DFT results

Task: estimate the AM05 result for NiAlP [#216].
Answer: N(E) within ~0.2 eV of E_F 0.182 states/eV per atom, mean Fermi speed 4.877 10⁵ m/s, Hill shear modulus 51.42 GPa, Young's modulus E in the Hill approximation 138.3 GPa, elastic modulus C11 184.8 GPa and elastic modulus C12 131.0 GPa

Q: What does LDA give for NbRuCuAl [#216]?
A: The N(E) within ~0.2 eV of E_F is 0.923 states/eV per atom, the mean Fermi speed is 2.573 10⁵ m/s, the Hill shear modulus is 44.08 GPa, the Young's modulus E in the Hill approximation is 123.8 GPa, the elastic modulus C11 is 236.4 GPa and the elastic modulus C12 is 203.7 GPa.

When CrSe (P63/mmc) is measured, the ordered moment is 2.9 μB (powder, for Cr, in the basal plane, neutron diffraction).
Q: What does LDA (VWN) give for NiAs-type CrSe (remark: not the ground state)?
A: The N(E) within ~0.2 eV of E_F is 0.642 states/eV per atom, the mean Fermi speed is 3.346 10⁵ m/s, the spin polarization near the Fermi level is 38.02 % and the largest on-site spin moment is 3.470 μ_B.

Task: estimate the optB86b-vdW result for ZrV3C4 [#25] (in the unit cell of TiV3C4).
Answer: N(E) within ~0.2 eV of E_F 0.512 states/eV per atom

Q: What does LDA give for V2Ir3Ga [#123]?
A: The N(E) within ~0.2 eV of E_F is 0.816 states/eV per atom.

Q: What does HSE12s give for Ca2La4CoNi3 [Cm] (-2% biaxial strain in the (001) plane)?
A: The N(E) within ~0.2 eV of E_F is 0.731 states/eV per atom, the strain energy E_s is 5.961 meV/atom and the average in-plane normal stress (+ tensile, − compressive) is -1.805 GPa.

Task: estimate the LDA result for Al4Ga [I4/m] (on the lattice of Al4Si).
Answer: N(E) within ~0.2 eV of E_F 0.369 states/eV per atom

Task: estimate the r²SCAN result for WNi3 [#194] (in the unit cell of WIr3) (remark: doubtful).
Answer: N(E) within ~0.2 eV of E_F 0.843 states/eV per atom

Task: estimate the optB88-vdW result for PtAu3 [#12].
Answer: N(E) within ~0.2 eV of E_F 0.392 states/eV per atom and mean Fermi speed 7.744 10⁵ m/s

Task: estimate the LDA result for Mn2GeSe4 [Cmmm] (remark: not the ground state).
Answer: N(E) within ~0.2 eV of E_F 0.480 states/eV per atom and largest on-site spin moment 3.920 μ_B

Q: What does HSE06 give for Y2Ni2Ga [#71] ((001) plane strained biaxially by +1.5%, remaining dimensions unchanged)?
A: The N(E) within ~0.2 eV of E_F is 0.458 states/eV per atom, the strain energy E_s is 5.770 meV/atom and the average in-plane normal stress (+ tensile, − compressive) is 3.224 GPa.

Q: What does vdW-DF give for Ti4C3O [#65]?
A: The N(E) within ~0.2 eV of E_F is 0.356 states/eV per atom.

Q: What does MS1 give for YNi4Si [Cmmm]?
A: The N(E) within ~0.2 eV of E_F is 0.590 states/eV per atom.

Task: estimate the PBEsol result for IrNi7 [#225].
Answer: N(E) within ~0.2 eV of E_F 1.776 states/eV per atom, spin polarization near the Fermi level -49.08 %, Hill shear modulus 113.6 GPa, Young's modulus E in the Hill approximation 295.0 GPa, elastic modulus C11 339.6 GPa and elastic modulus C12 196.0 GPa

Task: estimate the HSE06 result for LaIrCuZn [#160] (in the unit cell of SrIrCuZn).
Answer: N(E) within ~0.2 eV of E_F 0.356 states/eV per atom and mean Fermi speed 5.426 10⁵ m/s

Q: What does r²SCAN give for Nb2W3Mo4 [P-3m1]?
A: The N(E) within ~0.2 eV of E_F is 0.437 states/eV per atom.